First-principles data

* SrPdTeO$_6$ (P312, no. 149): HSE06 hybrid DFT theoretical E$_g$ 3.46 eV
* SrSbF$_5$ (Pbcm, no. 57): r2SCAN+rVV10 density 4.79 g/cm3, energy above the convex hull of competing phases -38 meV/atom, crystal binding energy relative to isolated atoms 4.62 eV/atom
* Ra$_2$Mn$_2$Sb$_2$O (P6$_3$/mmc, no. 194): r2SCAN+rVV10 compression modulus 47 GPa
* SrV$_2$O$_6$ (Pbcn, no. 60), spin polarisation off: r2SCAN meta-GGA average volume per atom 12.6 Å3/atom [lab value: SrV2O6 (Pnma): volume 12.49 Å³/atom (diffraction)]
* Mg2VN3 (Cmc21): r2SCAN meta-GGA average volume per atom 12.0 Å3/atom
* Sn$_2$GeSi (I$\bar{4}$2d, no. 122): r2SCAN meta-GGA average volume per atom 27.9 Å3/atom
* FeCo$_3$Ni$_3$ (R3, no. 146): r2SCAN meta-GGA maximum on-site magnetic moment 3.00 μB, spontaneous magnetization 1.58 T, abs(P(E$_F$)) 66 %, energy of the lowest non-ferromagnetic order relative to the ferromagnetic state 118 meV per magnetic atom
* SrIn$_{12}$O$_{19}$(10$\bar{1}$0) surface (P6$_3$/mmc, no. 194): r2SCAN+rVV10 E$_{surf}$ 1.54 J m-2
* Rb2MgTe2 (Ibam): r2SCAN meta-GGA total magnetic moment per atom 0.00 μB per atom
* Nd3Bi2Se (P-3m1): r2SCAN+rVV10, with independent particles k$_{film}$(193 nm) 2.16, real part of the film's complex refractive index at 193 nm 1.64
* Ti$_5$Si$_3$C (P6$_3$/mcm, no. 193): r2SCAN, for the best-conducting or the mean polarisation (remark: above a zero of ε1 at 0.95 eV that is too damped to count) lowest plasmon energy for the electric field along the most conductive direction or averaged over directions 17.81 eV
* RhSbS (P2$_1$3, no. 198): PBEsol, with HSE06's band energies share of electron resistivity from LA and TA phonon scattering (nearest 5%) 10 %, electron momentum relaxation time 21 fs, μ$_n$ from full matrix elements, maximum over axes 17 cm2/V·s, thermopower magnitude at an electron density of 10¹⁸ cm⁻³ from the same model 630 uV/K, conduction-band density-of-states mass from the HSE06 band structure 4.21 m0, abs(S) at n$_h$ = 10¹⁸ cm⁻³ (same model) 480 uV/K
* Sc$_3$AsTe$_3$ (P2$_1$/m, no. 11): HSE06 hybrid DFT theoretical smallest valence-to-conduction band separation at the same k-point 0.35 eV, density 5.15 g/cm3, energy above the convex hull of competing phases 41 meV/atom
* AlTa$_2$O$_6$ (P4$_2$/mnm, no. 136), gap: HSE06, wavelength: 589, thickness: 500: r2SCAN meta-GGA theoretical Kane energy at the minimum direct band gap 0.08 eV
* pyrite-type CdSe2 (Pa-3): Boltzmann equation in r2SCAN relative coherence contribution to the lattice thermal conductivity at 300 K (BTE, r2SCAN) 13.97 %, κ$_{ph}$ anisotropy ratio (max/min, 300 K, r2SCAN-BTE) 1.00, 300 K lattice thermal conductivity (LTC) in the lowest-κ direction from r2SCAN Boltzmann transport calculations 1.55 W m-1 K-1, mean relative phonon linewidth at 300 K (BTE, r2SCAN) 4.63 %, average κ$_L$ at 300 K (BTE, r2SCAN) 1.55 W m-1 K-1
* UNiGe (Pnma, no. 62): r2SCAN meta-GGA modulus of rigidity (G) 58 GPa, Young's modulus (Y) 143 GPa
* InSbS$_4$ (P2/m, no. 10): r2SCAN+rVV10 total magnetic moment per atom 0.00 μB per atom
* Cd2SeS (P3m1): r2SCAN meta-GGA BTE-calculated LTC along the a axis at 300 K using r2SCAN 8.04 W m-1 K-1, lattice contribution to the thermal conductivity along b at 300 K (Boltzmann transport, r2SCAN meta-GGA) 8.04 W m-1 K-1, phonon thermal conductivity along the c axis at 300 K from r2SCAN Boltzmann transport calculations 8.08 W m-1 K-1, cutoff MFP giving half of the total lattice thermal conductivity at 300 K by the BTE with the r2SCAN meta-GGA 204.7 nm, isotopically pure average lattice thermal conductivity at 300 K (r2SCAN, BTE) 8.26 W m-1 K-1, four-phonon scattering fraction for heat-carrying modes at 300 K from the Boltzmann transport equation with r2SCAN 36.6 %
* YIn$_3$N$_4$(10$\bar{1}$) surface (Cm, no. 8): r2SCAN meta-GGA E$_{surf}$ 1.38 J m-2
* wolframite-type InTaO$_4$: r2SCAN meta-GGA BTE-calculated LTC along the a axis at 300 K using r2SCAN 12.72 W m-1 K-1, lattice contribution to the thermal conductivity along b at 300 K (Boltzmann transport, r2SCAN meta-GGA) 9.54 W m-1 K-1, phonon thermal conductivity along the c axis at 300 K from r2SCAN Boltzmann transport calculations 16.02 W m-1 K-1, cutoff MFP giving half of the total lattice thermal conductivity at 300 K by the BTE with the r2SCAN meta-GGA 48.8 nm, isotopically pure average lattice thermal conductivity at 300 K (r2SCAN, BTE) 12.77 W m-1 K-1, four-phonon scattering fraction for heat-carrying modes at 300 K from the Boltzmann transport equation with r2SCAN 4.0 %
* GeSiSe$_3$ (C2/m, no. 12): ensemble Monte Carlo (on r2SCAN's valleys corrected by HSE06) mean electron velocity over the first 50 nm of travel (E = 20 kV/cm) 0.53 10⁷ cm/s, electron drift velocity v$_d$ at E = 20 kV/cm 0.588 10⁷ cm/s
* Ag$_2$GeTe$_2$Se (Cmc2$_1$, no. 36): r2SCAN meta-GGA r2SCAN electron-phonon coupling constant λ at a doping of 0.1 holes per atom 0.67, r2SCAN logarithmically averaged phonon energy ħω_log at a doping of 0.1 holes per atom 3.9 meV, T$_c$ (anisotropic, r2SCAN, 0.1 holes/atom) 1.2 K, r2SCAN superconducting transition temperature at a doping of 0.1 holes per atom 1.2 K
* Sc2Cu5Al5 (Pmmm), gap: HSE06, wavelength: 365, period: 100, width: 30, height: 150: an index that was given by hand (remark: with an index that was given by hand) extinction ratio of the wire-grid polariser at a wavelength of 365 nm 23.4 dB, wire-grid transmission for the passed polarisation at 365 nm 69 %, real part of the film's complex refractive index at 365 nm 1.35, k$_{film}$(365 nm) 2.97
* Mg$_4$MnTe$_5$ (I$\bar{4}$, no. 82): r2SCAN+rVV10 average volume per atom 33.0 Å3/atom